## tetragonal Cd3BeTe4 (I-42m, tetragonal), Li dopant on a Cd site (Li_{Cd}), Wyckoff position 2a (0, 0, 0)
r2SCAN+rVV10 with HSE06 band edges results
acceptor ionization energy (0/−): 0.06 eV
(0/−) charge transition level below the CBM: 2.01 eV

## orthorhombic SrBi2Ta2O9 (Aea2, orthorhombic)
r²SCAN results
average volume per atom: 13.9 Å³ per atom
experimental value: volume = 13.74 Å³/atom (diffraction)

## EuAl2 (Fd-3m), (111) surface, ending in half a plane of Al over Eu
r²SCAN results
work function: 2.66 eV

## K2Te (Fm-3m), Sb on Te's site
r2SCAN+rVV10 with HSE06 band edges results
number of singly occupied orbitals in the +1 charge state: 2
number of singly occupied orbitals in the 0 charge state: 1
number of singly occupied orbitals in the -1 charge state: 0.00

## monoclinic HfO2, Ca interstitial migration, q = +2
RPA+ on HSE06's orbitals results
remark: this method missed its lab check
barrier height for (-1 0 2) in-plane migration: 2.43 eV

## chalcopyrite CuAlSe2, Se vacancy (V_{Se})
r2SCAN with HSE06 band edges results
emission FWHM at 300 K for hole capture in charge state -1: 0.26 eV

## monoclinic InGa2Sb3 (Cc, monoclinic), Sb-on-Ga antisite (Sb_{Ga}), Wyckoff position 4a (0.0, 0.42, -0.0)
r2SCAN+rVV10 with HSE06 band edges results
emission FWHM at 300 K for hole capture in charge state +1: 0.17 eV

## tetragonal Ca4P2Te(110) surface (I-42d, tetragonal), outermost layer half a layer of Te, subsurface Ca, from the bulk band edges
r2SCAN+rVV10 results
E_vac − E_CBM: 2.21 eV